Within r2SCAN meta-GGA, a (210) slab of Lu2Cu2Sn [P4/mbm, tetragonal] is found to have an E_vac − E_F of 4.2 eV. A (211) slab of W24Mo7Sn [Fm-3m, cubic] was studied in GGA-PBEsol, where its surface formation energy equals 3.5 J/m2. Within r²SCAN+U, V6O13 [C2/m] is found to have an E_form of -2.4 eV/atom. When it is measured, the formation enthalpy is -1062 kcal/mol (298 K). FeB-type TiSi [Pnma, orthorhombic] was studied in r2SCAN meta-GGA, where its mean formation energy of a set of vacancies equals 2.34 eV. Nb3Ge [P42/n, tetragonal] was studied in r2SCAN meta-GGA, where its volume equals 18 Å³ per atom. In experiments on Nb3Ge (Pm-3n), the volume is 17.25 Å³/atom (diffraction). MgP2 [Pna21, orthorhombic] was studied in r²SCAN+rVV10, where its E_form equals -0.5 eV/atom. Cu4Mo5O17 [P-1, triclinic] was studied in r²SCAN, without spin-orbit coupling, over all directions, where its conduction-band effective mass equals 4.67 m₀. Within the study of doping limits (r²SCAN, against HSE06's band edges), SiPN3 [P21, monoclinic] is found to have an n-type Fermi-level limit below E_C of 2.30 eV and a p-type doping limit above the VBM of 2.00 eV.